Simulation summary

With DFT (r2SCAN), we obtain for MnNb3O4 in Pm-3n a volume of 12 Å³/atom.
Calculations on NaLiHfZr3N6 in P3112 with DFT (r2SCAN) yield a volume of 12 Å³/atom.
Calculations on PtMo2O8 in P-3 with hybrid DFT (HSE06) yield a volume of 16 Å³/atom.
Calculations on ZrMo2O8 in Pmn21 with DFT (r2SCAN) yield a volume of 18 Å³/atom. In experiments on ZrMo2O8 (Pmn21), the volume is 17.87 Å³/atom (diffraction).